First-principles data

crystal  symmetry  system  method  result  measured
CoTcO3  No. 148  -  r2SCAN+U  shear modulus G 69 GPa; Young's modulus E 185 GPa  -
Pd13Cu19  No. 225  -  DFT-r2SCAN  shear modulus G 47 GPa; Young's modulus E 128 GPa  -
Ti5Fe3C  No. 123  -  DFT-r2SCAN  shear modulus G 91 GPa; Young's modulus E 222 GPa  -
Ta2NbO8  No. 2  -  DFT-r2SCAN  shear modulus G 77 GPa; Young's modulus E 201 GPa  -
BeAlAsTe  No. 31  -  r2SCAN+rVV10  shear modulus G 44 GPa; Young's modulus E 108 GPa  -
KCuCl3  No. 62  -  r2SCAN+U  shear modulus G 10 GPa; Young's modulus E 26 GPa  -
NiPt  R-3m  -  DFT-r2SCAN  shear modulus G 104 GPa; Young's modulus E 270 GPa  -
Re4OsC  No. 187  -  DFT-r2SCAN  shear modulus G 240 GPa; Young's modulus E 603 GPa  -
Ti2FeAl  Fm-3m  -  DFT-PBEsol  shear modulus G 39.2 GPa; Young's modulus E 108 GPa  -
Pd7Pt6Cu19  No. 225  -  DFT-r2SCAN  shear modulus G 49 GPa  -
Mg8VO9  No. 139  -  DFT-r2SCAN  shear modulus G 132 GPa; Young's modulus E 314 GPa  -
Cs13Fe17O32  No. 82  -  r2SCAN+U  shear modulus G 30 GPa; Young's modulus E 77 GPa  -
Mn4Ni3PdCu8  No. 123  -  DFT-r2SCAN  shear modulus G 65 GPa; Young's modulus E 170 GPa  -
NaAgFe2S4  No. 82  -  DFT-r2SCAN  shear modulus G 14 GPa; Young's modulus E 38 GPa  -
Cs6CdBr6Cl2  Fm-3m  -  r2SCAN+rVV10  shear modulus G 6 GPa; Young's modulus E 16 GPa  -
YVSi  No. 62  -  DFT-r2SCAN  shear modulus G 67 GPa; Young's modulus E 162 GPa  -
BaMnFe4O8  P-31m  -  r2SCAN+U  shear modulus G 45 GPa; Young's modulus E 120 GPa  -
BaSnGe  No. 164  -  DFT-r2SCAN  shear modulus G 27 GPa; Young's modulus E 66 GPa  -
FeCoP  F-43m  -  DFT-r2SCAN  shear modulus G 84 GPa; Young's modulus E 217 GPa  -
Rb2Cr2Te2S  No. 10  -  r2SCAN+rVV10  shear modulus G 14 GPa; Young's modulus E 36 GPa  -
monoclinic Cu2SiS3  Cc  -  DFT-r2SCAN  shear modulus G 39 GPa; Young's modulus E 103 GPa  -
Ti5Co2AgC5  No. 51  -  DFT-PBEsol  shear modulus G 128 GPa; Young's modulus E 320 GPa  -
Na8Sn4O11  No. 1  -  DFT-r2SCAN  shear modulus G 49 GPa; Young's modulus E 122 GPa  -
La4Mn3AlSi4B12  No. 21  -  DFT-r2SCAN  shear modulus G 97 GPa; Young's modulus E 231 GPa  -
K2BaMgI6  No. 36  -  DFT-r2SCAN  shear modulus G 4 GPa; Young's modulus E 12 GPa  -
Mg6Ni4Mn5O20  No. 5  -  r2SCAN+U  shear modulus G 90 GPa; Young's modulus E 223 GPa  -
3R graphite (C)  -  treated as non-magnetic  r2SCAN+rVV10  shear modulus G 121 GPa; Young's modulus E 292 GPa  C (Fd-3m): shear modulus = 535.7 GPa (295 K, Voigt-Reuss-Hill average of measured elastic constants); C (diamond, Fd-3m): Young's modulus = 1000 GPa (298 K)
Ni4OsTa3Te4  No. 10  -  r2SCAN+rVV10  shear modulus G 31 GPa; Young's modulus E 79 GPa  -
CoMoN2  No. 194  -  DFT-PBEsol  shear modulus G 186 GPa; Young's modulus E 474 GPa  -
Na3Ni2O6  No. 12  -  DFT-r2SCAN  shear modulus G 55 GPa; Young's modulus E 141 GPa  -
L12 ScAl3  No. 221  -  DFT-r2SCAN  shear modulus G 80 GPa; Young's modulus E 186 GPa  shear modulus = 68 GPa (L1_2, 298 K), Young's modulus = 166 GPa (L1_2, 298 K)
Mn2Ir  No. 141  -  DFT-r2SCAN  shear modulus G 105 GPa; Young's modulus E 259 GPa  -